Crystal	Space group	System	Theory	Remark	Result	experiment
SnZnO2	P3m1	-	PBEsol+U	-	electron effective mass m* 0.64 m0	-
cubic Laves phase yttrium dialuminide	-	-	r2SCAN	without LO-TO splitting	maximum zone-center phonon frequency (no LO-TO splitting) 391 cm-1	-
SnWO5	Pm, monoclinic	ε = -3.6% along [001], all other strain components zero	PBEsol	doubtful: the gap is so narrow that the bands may be inverted	harmonic mean of the directional hole effective masses 2.131 m0	-
FeZn13	C2/m, monoclinic	+1% isotropic strain within the (001) plane	PBEsol	doubtful	E_strain 1.404 meV atom⁻¹	-
rhombohedral LN	R3c, rhombohedral	+3% isotropic strain within the (11-20) plane	PET-OMat-S (machine-learned potential)	-	volume 11.5 Å³/atom	unstrained LiNbO3 (R3c): volume 10.63 Å³/atom (293 K, diffraction)
CaLaAuSi3	Amm2, orthorhombic	-	r2SCAN	doubtful	density of electronic states g(E) within roughly 0.4 eV on either side of the Fermi level 0.354 states/eV per atom	-
InVP2Cl2	P-6m2	-	revPBE	-	density of electronic states g(E) within roughly 0.2 eV on either side of the Fermi level 0.748 states/eV per atom	-
MnPtPd2Ni4	P4mm, tetragonal	-	PET-OMat-S (machine-learned potential)	-	volume 12.9 Å³/atom	-
VMoN2	R-3m, rhombohedral	-	PET-OMAD-S (machine-learned potential)	-	lowest ω_opt(Γ) (< 0 if imaginary) 94.94 cm-1	-
InLiO	P4/mmm, tetragonal	+0.5% isotropic strain within the (001) plane	LDA	-	lowest ω_opt(Γ) (< 0 if imaginary) 77.20 cm-1	-
LuGa3O6	Cm, monoclinic	-1.2% isotropic strain within the (010) plane	PBE+D3(BJ)	-	harmonic mean of the directional hole effective masses 0.963 m0	-
AsGaB2N4	Pm, monoclinic	-	PBEsol	-	mean B-site bond distance (CN = 4) 1.648 Å	-
wurtzite gallium(III) nitride	P63mc, hexagonal	-1% isotropic strain within the (0001) plane	Stillinger-Weber (force field)	without LO-TO splitting	maximum zone-center phonon frequency (no LO-TO splitting) 878 cm-1	unstrained GaN (P63mc): highest zone-centre phonon 692 cm⁻¹ (300 K, inelastic x-ray scattering)
ordered In0.5Al0.5Sb	P3m1, trigonal	-	GW (G0W0@LDA)	-	calculated energy gap 0.86 eV	-
ε-iron monosilicide	P213, cubic	-	GW (G0W0@PBE)	doubtful: the step to a band edge, which was taken from another method's bands, may not hold here	calculated Eg^dir 0.212 eV	smallest direct gap 0.08 eV (single crystal, 4.2 K, infrared reflectivity and THz spectroscopy)
PtSn4	Ccce	-1.5% uniaxial strain along [001]	PET-MAD-S 1.6 (machine-learned potential)	-	volume 23.9 Å³/atom	unstrained PtSn4 (Ccce): volume 23.39 Å³/atom (diffraction)
PtSi (platinum silicide)	P213, cubic	-	r2SCAN+SOC	-	density of electronic states g(E) within roughly 0.2 eV on either side of the Fermi level 0.221 states/eV per atom	-
YbTiWO6	P4mm, tetragonal	-	PBEsol	doubtful	density of electronic states g(E) within roughly 0.2 eV on either side of the Fermi level 0.774 states/eV per atom	-
WPt	R-3m	-	SevenNet-l3i5 (machine-learned potential)	-	volume 15.8 Å³/atom	-
Ba2ZrSnO6	P4/mmm, tetragonal	-1.2% isotropic strain within the (001) plane	rigid-ion Morse (force field)	-	E_strain 4.898 meV atom⁻¹; average of the two in-plane principal stresses (tension taken as positive) -4.668 GPa	-
Ca2Bi	I4/mmm, tetragonal	-	PBE	doubtful	elastic stiffness constant C44 21.17 GPa; Poisson's ratio from the Hill-averaged bulk and shear moduli 0.205; aggregate compressional wave velocity VP 3.609 km/s; polycrystalline shear wave velocity 2.198 km/s; Debye temperature (elastic) 224.0 K	-
Pb2SSe	Amm2	-	rev-vdW-DF2	-	unit-cell parameter a 4.366 Å; cell length b 4.208 Å; cell length c 11.85 Å; ρ 8.016 g cm⁻³; average nearest-neighbor distance ⟨dNN⟩ 2.770 Å	-
TaSnSe4	P-3m1	-	r2SCAN+rVV10	doubtful: it includes the strain energy of another functional's geometry	formation energy -0.63 eV/atom	-
PbSi3C	C2/m, monoclinic	under 4 GPa	rev-vdW-DF2	-	unit-cell parameter a 11.08 Å; cell length b 3.063 Å; cell length c 11.54 Å; ρ 5.801 g cm⁻³; average nearest-neighbor distance ⟨dNN⟩ 2.090 Å; min. C–1NN distance 1.552 Å	-
NiFe	R-3m, rhombohedral	-	MEAM (force field)	-	energy per atom referenced to the P-6m2 structure 1.41 meV atom⁻¹	-
GdSmNi4B4	P4/mmm, tetragonal	-	PBE+U	-	formation energy -0.38 eV/atom	-
C3Si3N8	P-6	-	HSE03	-	calculated energy gap 3.60 eV	-
CsCeO2	P4/mmm, tetragonal	-	MACE-MPA-0 (machine-learned potential)	doubtful: it relaxed to a cell whose proportions differ from the given one's by over 8%	compression modulus 44 GPa	-
HfWO5	Pmn21	-	TPSS	-	calculated energy gap 0.93 eV	-
LaYO3 (lanthanum yttrium oxide)	P3m1, trigonal	-	LDA	-	calculated energy gap 3.90 eV	-
YAlSi	Cmcm, orthorhombic	lattice fixed to that of YAlGe	PBEsol	-	calculated energy gap 0.00 eV	-
Ga3AlN4	P3m1	+0.5% biaxial strain in the (10-10) plane	PET-OMat-S (machine-learned potential)	-	volume 11.6 Å³/atom	-